{"formula": "NbVB", "sg": "P3m1", "xc": "PET-OMAD-S (machine-learned potential)", "formation energy from the elements [eV atom⁻¹]": -0.2}
{"formula": "halite (NaCl)", "case": "at p = 4 GPa", "xc": "PBEsol", "lattice constant a [Å]": 5.385, "density [g/cm^3]": 2.485, "mean nearest-neighbor separation [Å]": 2.693, "shortest Na–X distance (X in the first shell) [Å]": 2.693, "longest center-to-vertex distance in the Na coordination polyhedron [Å]": 2.693, "volume strain εV [%]": -11.00, "expt.": "NaCl (Fm-3m) at ambient pressure: a = 5.64 Å; NaCl (rock salt, Fm-3m) at ambient pressure: density = 2.17 g/cm³"}
{"formula": "GaAl₂P₂As", "sg": "I4̄m2", "xc": "PBEsol", "cell volume per atom [Å³/atom]": 21}
{"formula": "zinc-blende BN", "case": "+1% biaxial strain in (111), no Poisson relaxation", "xc": "PBEsol", "calculated lowest direct bandgap [eV]": 8.644, "expt.": "BN (hexagonal (layered), P63/mmc): smallest direct gap = 6.42 eV (film, 300 K, photocurrent excitation spectroscopy)"}
{"formula": "Al3PAs2", "sg": "P3m1", "case": "+1% biaxial strain in the (10-10) plane", "xc": "r²SCAN", "direction-averaged hole mass mh (harmonic mean) [m_e]": 0.307}
{"formula": "ordered Ge₀.₂₅Si₀.₇₅", "sg": "P4̄m2", "xc": "HSE06", "calculated lowest direct bandgap [eV]": 1.270}
{"formula": "MoPdSi₂", "sg": "P4/mmm", "xc": "r2SCAN+SOC", "θD from elastic constants [K]": 251.3}
{"formula": "D022 TaAl₃", "xc": "PBEsol", "remark": "without LO-TO splitting", "highest optical phonon frequency at Γ [cm^-1]": 361}
{"formula": "Pb2ZnSe2Te", "sg": "I4/mmm", "xc": "PBEsol", "lowest q = 0 optical phonon frequency ν_opt (minus sign if imaginary) [cm^-1]": -63.58}
{"formula": "TiSiC₂", "sg": "P3m1", "xc": "PBEsol", "remark": "doubtful", "orientationally averaged electronic relative permittivity εr,∞": 14.05, "lattice thermal conductivity (κxx + κyy + κzz)/3 at 300 K [W/(m K)]": 87.85, "lattice thermal conductivity κ⊥ (normal to c) at 300 K [W/(m K)]": 101.7, "lattice contribution to the c-axis thermal conductivity at 300 K [W/(m K)]": 60.13, "direction-averaged lattice contribution to the thermal conductivity at 300 K with every element isotopically pure [W/(m K)]": 93.98, "polarization-averaged long-wavelength refractive index": 3.748}
{"formula": "CdZnSe2", "sg": "R3m", "case": "on the lattice of MgZnSe2", "xc": "PET-OMAD-S (machine-learned potential)", "lowest q = 0 optical phonon frequency ν_opt (minus sign if imaginary) [cm^-1]": 36.31}
{"formula": "SiSe₂", "sg": "I4̄2d", "xc": "PBEsol", "remark": "without LO-TO splitting", "highest optical phonon frequency at Γ [cm^-1]": 444, "expt.": "SiSe2 (bulk chain structure of edge-sharing tetrahedra, Ibam): highest zone-centre phonon = 515 cm⁻¹ (Raman)"}